First-principles data

compound, space group, case, theory, volume [Å³ per atom], lab value
Li3AgCr2O8, P-4, no spin, DFT-r2SCAN, 13, -
A15 Nb3Pt, "Pm-3n, cubic", -, DFT-r2SCAN, 17, volume = 17.16 Å³/atom (diffraction)
MgAlGe, "P4/nmm, tetragonal", -, DFT-r2SCAN, 19, -
ordered Rb0.5Li0.5Cl, "P3121, trigonal", -, DFT-r2SCAN, 29, -
NaSbO2, "C2/c, monoclinic", -, DFT-r2SCAN, 15, -
PbIBr, "Aem2, orthorhombic", -, rev-vdW-DF2, 34, -
LiWN2H2, "P3m1, trigonal", -, vdW-DF3-opt2, 9, -
TlAlO2, "I-42d, tetragonal", -, r2SCAN+rVV10, 15, TlAlO2 (R-3m): volume = 14.90 Å³/atom (diffraction)
KSnCl3, "R3c, rhombohedral", -, r2SCAN+rVV10, 32, -
SrLa2ON2, "P3m1, trigonal", -, r2SCAN+rVV10, 18, -
NbSBr3, "C2, monoclinic", -, r2SCAN+rVV10, 30, -
KIO3, P212121, -, DFT-r2SCAN, 18, KIO3 (P1): volume = 17.78 Å³/atom (diffraction)
WOSCl, "C2, monoclinic", -, r2SCAN+rVV10, 19, -
Ni2AlSi3, P-4m2, -, DFT-r2SCAN, 13, -
Ge2Sb2Te3Se2, "P-3m1, trigonal", -, vdW-DF-cx, 27, -
Na2Si(O2)3, P321, -, DFT-HSE06, 12, -
NaBeSnF7, "P21/c, monoclinic", -, r2SCAN+rVV10, 14, -
Rh3InPb2, "P6/mmm, hexagonal", -, r2SCAN+rVV10, 20, -
Li3Be2I7, "C2/m, monoclinic", -, r2SCAN+rVV10, 31, -
Sc3B4S, "P-6m2, hexagonal", -, DFT-r2SCAN, 12, -
Ho(IO3)3, "P21/c, monoclinic", -, r2SCAN+D4, 17, -
Sr4MgRh6Sb6, "Im-3m, cubic", -, DFT-r2SCAN, 22, -
YTiGeH, "I4/mmm, tetragonal", -, DFT-r2SCAN, 16, -
Y2CoIn8, P4/mmm, -, DFT-r2SCAN, 23, -
NaTiO(BO3), "Pnma, orthorhombic", -, DFT-r2SCAN, 11, -
Ca2HfS4, Cmmm, -, r2SCAN+rVV10, 24, -
BiOF, Pbcm, -, DFT-r2SCAN, 15, BiOF (P4/nmm): volume = 14.66 Å³/atom (diffraction)
BaCuGa3, "I4mm, tetragonal", -, DFT-r2SCAN, 21, -
CsSb(CO3)F2, P1, -, PBE0, 20, -
ordered Fe3Ge0.5Si0.5, "Fm-3m, cubic", -, DFT-r2SCAN, 12, -
PrB4C2, "I4/mmm, tetragonal", -, DFT-r2SCAN, 9, -
Ba2OTe, "P4/nmm, tetragonal", -, DFT-r2SCAN, 32, "volume = 31.49 Å³/atom (200 K, diffraction)"